First-principles data

Calculations on Rb2KYF6 in R-3 with r²SCAN yield a calculated density of 3.46 g cm⁻³, a formation energy ΔE_cp relative to the most competing phases of 11 meV atom⁻¹ and an energy of cohesion of 4.75 eV/atom.
Calculations on the (10-11) surface plane of ScCuCd in P-62m with GGA-PBEsol yield a surface energy of 1.41 J/m².
With r2SCAN+rVV10, we obtain for Sr4As2O in I4/mmm a minimum optical phonon frequency at q = 0 of 61 cm⁻¹, a max. Gamma-point phonon frequency (incl. LO/TO splitting) of 404 cm⁻¹ and a mean infrared-active phonon frequency of 72 cm⁻¹.
With r²SCAN, we obtain for YbMgS2 in R-3m a cell volume per atom of 19.8 Å^3/atom.
Calculations on TaO2Br in Cmcm with Boltzmann equation in r2SCAN+rVV10 yield a direction-averaged lattice contribution to the thermal conductivity at room temperature from Boltzmann transport theory at the r2SCAN level of 7.94 W m⁻¹ K⁻¹, a lowest principal lattice thermal conductivity at room temperature from the phonon Boltzmann equation with r2SCAN force constants of 1.07 W m⁻¹ K⁻¹, an off-diagonal fraction κ_OD/κ_L at room temperature (BTE, r2SCAN) of 3 %, a mean phonon Γ/ω (r2SCAN+vdW, 300 K) of 2.9 % and a lattice thermal conductivity anisotropy κ_max/κ_min at room temperature (dispersion-corrected r2SCAN) of 10.8.
Calculations on Zr6FeAl2 in P-62m with GGA-PBEsol yield a magnetic moment of 0.00 μB per atom.
Calculations on Rb3Nb3O6(BO3)2 in P31m with HSE yield a computed direct gap E_g^dir of 4.12 eV.
Calculations on RaBaN2H2 in P21/m with r²SCAN yield a magnetic moment of 0.00 μB per atom.
With r²SCAN, we obtain for Ba2UO2F6 in P-1 a cell volume per atom of 16.2 Å^3/atom.
Calculations on Na2HfSe3 in P-31m (anion: Se) with r2SCAN+rVV10 yield a hydrolysis energy (forming H2Se) of -0.36 eV per H₂O.
Calculations on TlCuBe2Te4 in Pc with HSE yield a computed direct gap E_g^dir of 1.05 eV.
Calculations on triclinic NbS3 with HSE yield a computed direct gap E_g^dir of 1.43 eV. As measured, NbS3 (type II, P21/m) has a band gap of 0.38 eV (Peierls (CDW) gap 2Δ, below the Peierls transition, resistivity).
With HSE, we obtain for ordered GaSb0.2P0.8 in Cm a computed electronic band gap of 1.48 eV.
With r2SCAN+D4, we obtain for ThNI in P4/nmm (remark: without LO-TO splitting) a maximum zone-center phonon frequency (no LO-TO splitting) of 573 cm⁻¹.
Calculations on BaOs2As2 in I4/mmm with GGA-PBEsol yield a square-wire resistivity ρ (w = 8 nm, T = 300 K) of 57.7 μΩ·cm.
Calculations on ZrOF2·2H2O in Pnnm with r2SCAN+rVV10 yield a heat of formation of -2.17 eV/atom.
Calculations on CoCu2AgAu7O2 in P3m1 with r2SCAN+rVV10 yield a heat of formation of -0.34 eV/atom.
With r²SCAN, we obtain for Li2PbMgS4 in Pmn21 a magnetic moment of 0.00 μB per atom.
With r2SCAN+rVV10, we obtain for LiSn4Se8 in F-43m a heat of formation of -0.55 eV/atom.
With r²SCAN, we obtain for TlCl in Fm-3m an ε_inf of 4.05, a minimum optical phonon frequency at q = 0 of 75 cm⁻¹ and a max. Gamma-point phonon frequency (incl. LO/TO splitting) of 161 cm⁻¹. In the lab, TlCl (Pm-3m) shows an electronic permittivity of 4.76 (293 K).
With r²SCAN, we obtain for NaAlSiS4 in I222 a magnetic moment of 0.00 μB per atom.
Calculations on LiSrPt in Pnma with r²SCAN yield a solar absorption efficiency of a flat surface of 51 %, a localised surface plasmon Q factor (−ε_1/ε_2) for 633 nm light of 0.00, a reflectivity at 633 nm of 32 %, a visible light transmittance of a film 10 nm thick of 40 %, an absolute reflectance anisotropy between polarizations at 633 nm of 10 points and a mean interband contribution to Im ε between 800 and 2500 nm of 20.0.
Calculations on Th3C2N in P-3m1 with r²SCAN yield a heat of formation of -0.88 eV/atom.
Calculations on Te6O11Cl2 in Cmcm with r2SCAN+rVV10 yield a magnetic moment of 0.00 μB per atom.
With HSE, we obtain for LiMoO3F in P21/m a computed electronic band gap of 4.81 eV.
Calculations on Heusler LuPd2Pb with r²SCAN yield a heat of formation of -0.72 eV/atom.
Calculations on CaPb2F6 in P-62m with r²SCAN yield a cell volume per atom of 14.2 Å^3/atom.
Calculations on InAlSiO4 in Pna21 with HSE yield a computed direct gap E_g^dir of 3.44 eV.
With GGA-PBEsol, we obtain for ordered Ta0.5Nb0.5C in P63/mmc an electrical resistivity at 300 K of 31.6 μΩ·cm.
Calculations on RbBi(IO3)4 in Cc with r2SCAN+rVV10 yield a magnetic moment of 0.00 μB per atom.
Calculations on Cs2TiAs2 in Ibam with HSE yield a computed direct gap E_g^dir of 0.85 eV.
With DD-r2SCANH with spin-orbit coupling, we obtain for CsLuMgS3 in Cmcm an E_g^dir − E_g (DD-r2SCANH) of 0.09 eV.